Na6CuCrF12 (R-3); PBE+U; ΔHf -2.82 eV atom⁻¹
Hg7S4Se3 (R3m); PBEsol; ΔHf -0.18 eV atom⁻¹
Au4NCl (I-4m2); LAK (remark: doubtful: it includes the strain energy of another functional's geometry); ΔHf 0.47 eV atom⁻¹
GaAlPSb (Pmm2); PET-OMat-S+D3(BJ) (machine-learned potential); ΔHf -0.22 eV atom⁻¹
TaMoS2Te2 (P3m1); rVV10; ΔHf -0.58 eV atom⁻¹
strontium plumbate (Pm-3m); PBE; ΔHf -1.60 eV atom⁻¹ [experiment: SrPbO3 (Pnma): formation enthalpy -949.4 kJ/mol (powder, 298.15 K, isoperibol solution calorimetry in 6M HCl)]
PbZrCO (P3m1); rSCAN (remark: doubtful: it includes the strain energy of another functional's geometry); ΔHf -0.71 eV atom⁻¹
CoFe (R-3m); PBEsol; ΔHf 0.08 eV atom⁻¹
HfGe2SiO8 (P2); PBE; ΔHf -2.28 eV atom⁻¹
ordered CdSe0.5Te0.5 (R-3m); PBE; ΔHf -0.36 eV atom⁻¹
NaNbO3 (Amm2); r2SCAN; ΔHf -2.78 eV atom⁻¹ [experiment: NaNbO3 (orthorhombic perovskite, Pbcm): formation enthalpy -1299 kJ/mol (powder, 298 K, oxide melt solution calorimetry with thermochemical cycle)]
GaAlO3 (R3m); r2SCAN; ΔHf -2.70 eV atom⁻¹
MgPbSn (Fmmm); PBEsol; ΔHf -0.04 eV atom⁻¹
Al3NbO7 (Cmmm); SevenNet-0 (machine-learned potential); ΔHf -2.32 eV atom⁻¹
KScZr2O6 (P4/mmm); MACE-MPA-0 (machine-learned potential); ΔHf -2.94 eV atom⁻¹
YV2O6 (C2); PBE+U; ΔHf -2.90 eV atom⁻¹
ordered Ta3Ge0.5Si0.5 (Pm-3); LDA (remark: doubtful: it includes the strain energy of another functional's geometry); ΔHf -0.23 eV atom⁻¹
WRe3B8 (Imm2); PET-OMAD-S (machine-learned potential); ΔHf -0.45 eV atom⁻¹
ordered AlP0.6Sb0.4 (R3m); WC; ΔHf -0.34 eV atom⁻¹
MoSnS4 (P-4m2); MACE-MPA-0 (machine-learned potential) (remark: doubtful); ΔHf -0.18 eV atom⁻¹
InGaAs2 (Cm); PBEsol; ΔHf -0.22 eV atom⁻¹
ZrGeSi2O8 (P3m1); LDA (remark: doubtful: it includes the strain energy of another functional's geometry); ΔHf -2.73 eV atom⁻¹
RuCoIrSi6 (P3m1); PBE; ΔHf -0.39 eV atom⁻¹
ordered In0.5Sc0.5N (P3m1); r2SCAN; ΔHf -0.99 eV atom⁻¹
HfTi2VSi8 (Pm); r2SCAN; ΔHf -0.46 eV atom⁻¹
BaSrZn2Ge2 (P-6m2); PBE; ΔHf -0.50 eV atom⁻¹
BaHg2SnO5 (P3m1); r2SCAN+D3(BJ); ΔHf -1.05 eV atom⁻¹
cubic spinel germanium(IV) nitride; MACE-MPA-0 (machine-learned potential); ΔHf 0.02 eV atom⁻¹ [experiment: Ge3N4 (phase not stated): formation enthalpy -15.7 kcal/mol, or -0.0973 eV/atom (298 K)]
2H-WSSe (P63mc); optB88-vdW; ΔHf -0.78 eV atom⁻¹
In4Ga2P3Sb3 (Cm); LDA; ΔHf -0.13 eV atom⁻¹
Fe5Ni3 (C222); PBEsol; ΔHf 0.03 eV atom⁻¹
Ca2TiSnO6 (Amm2); LAK (remark: doubtful: it includes the strain energy of another functional's geometry); ΔHf -2.92 eV atom⁻¹